First-principles data

compound & symmetry & system & theory & remark & result & measured \\
\hline
Hf$_2$Sn$_3$S$_2$Se$_8$ & P3m1, trigonal & +1.5% (0001) biaxial strain & r²SCAN+D3(BJ) & - & volume 25.7 Å³/atom & - \\
Mn$_3$P & I$\bar{4}$, tetragonal & - & BEEF-vdW & doubtful: it includes the strain energy of another functional's geometry & formation energy -0.37 eV/atom & - \\
LaAuCdAs2 & P3m1 & - & r²SCAN & - & density of states within about 0.2 eV of the Fermi level 0.026 states/eV per atom; shear modulus (Hill average) 15.06 GPa; Young's modulus (Hill average) 41.05 GPa; elastic constant C11 129.4 GPa; elastic constant C12 42.01 GPa; elastic constant C13 16.42 GPa & - \\
La$_2$Si$_2$O$_7$ & Fd$\bar{3}$m, cubic & - & r²SCAN & - & volume 11.3 Å³/atom & La2Si2O7 (P-1): volume = 13.17 Å³/atom (diffraction) \\
PbHgZn$_2$Te$_2$Se$_2$ & P1, triclinic & - & HSE06 & - & density 6.468 g/cm³; mean distance to the nearest neighbour 2.613 Å; lattice constant a 6.077 Å; lattice constant b 6.448 Å; lattice constant c 7.336 Å; mean distance from the Pb site to its 4 nearest neighbours 3.016 Å & - \\
TiAlO3 & Pnma & - & WC & - & calculated band gap 0.00 eV & - \\
GeSe$_3$ & P2$_1$/m, monoclinic & +1.6% (001) biaxial strain & r²SCAN+rVV10 & - & volume 25.2 Å³/atom & - \\
TiMnRh2 & P4/mmm & on the lattice of TiMnCo2 & PBEsol & - & mean distance to the nearest neighbour 2.491 Å; mean distance from the Rh site to its 14 nearest neighbours 2.656 Å & - \\